First-principles data

monoclinic SnRhS (P2₁/c) by optB88-vdW => volume 19.2 Å³ per atom
Mn3(BO3)2 (Pnnm) by r2SCAN+U (remark: without LO-TO splitting) => highest optical phonon frequency at Γ 1276 cm^-1
triclinic RuCaO₄ (P1̄), (010) slab by r2SCAN => surface energy σ 0.70 J/m²
orthorhombic CdMgSeS (Pna2₁), temperature: 600, bands: hse06, carriers: electrons, doping: 19 by derived from AMSET without the carriers' screening of phonons (r2SCAN's bands fitted to HSE06's, with spin-orbit coupling), and from the phonons' Boltzmann equation (r2SCAN) => figure of merit zT at 600 K and optimal electron doping, with κ_l scaled from its 300 K value 0.069
TiNiIr2 (P4/mmm) by r2SCAN => net magnetic moment μ 0.00 μ_B/atom
monoclinic AgCsTe₃ (C2/c) by r2SCAN+rVV10 => κ_L along a at 300 K (BTE, r2SCAN) 0.43 W m-1 K-1, r2SCAN lattice thermal conductivity κ_L in the b direction at 300 K from the phonon Boltzmann equation 0.24 W m-1 K-1, lattice thermal conductivity along [001] at 300 K obtained by solving the BTE with r2SCAN force constants 0.33 W m-1 K-1, Λ_50 at 300 K (phonon BTE, r2SCAN) 7.5 nm, mean κ_lat at 300 K with no phonon–isotope scattering (r2SCAN phonon BTE) 0.33 W m-1 K-1, fractional four-phonon contribution to the inverse lifetime of heat-carrying phonons at 300 K from Boltzmann transport theory at the r2SCAN level 17.1 %
orthorhombic VTaO₅ (Pnma) by r2SCAN => formation energy per atom -2.83 eV per atom
cubic BeZn₃Te₄ (P4̄3m) by r2SCAN => ε_∞ (r2SCAN) 7.58
tetragonal Cu₄Pd (P4₂/m) by r2SCAN => volume 12.2 Å³ per atom; vs experiment: volume 12.44 Å³/atom (diffraction)
orthorhombic TaInBi₂O₇ (Imma), (011) slab by r2SCAN (remark: perhaps lowered by a distortion) => surface energy σ 0.78 J/m²
NaVO2F2 (P2/c), temperature: 300 by Boltzmann equation in r2SCAN => average κ_L (r2SCAN, 300 K) 1.9 W m-1 K-1, smallest eigenvalue of the κ_L tensor at 300 K (r2SCAN-BTE) 1.33 W m-1 K-1, ratio of largest to smallest principal lattice thermal conductivity at 300 K from the phonon Boltzmann equation at the r²SCAN level 2.10, mean relative phonon linewidth at 300 K (BTE, r2SCAN) 4.40 %, proportion of κ_L due to wave-like phonon tunnelling at 300 K (Boltzmann equation, r2SCAN) 25.00 %
rhombohedral TlBS₂ (R3̄m) by r2SCAN => theoretical density 5.42 g/cm^3, energy relative to competing phases -29 meV/atom, E_coh 4.10 eV per atom
monoclinic TaRuSr₂O₆ (C2/m), (311̄) slab by r2SCAN => surface energy σ 1.42 J/m²
trigonal SnGa₃Ba₂ (P3m1) by r2SCAN => formation energy per atom -0.62 eV per atom
orthorhombic InAuSr (Pnma) by r2SCAN+rVV10 => net magnetic moment μ 0.00 μ_B/atom
ErMn2Si2 (I4/mmm), (105) surface by r2SCAN => E_vac − E_F 3.70 eV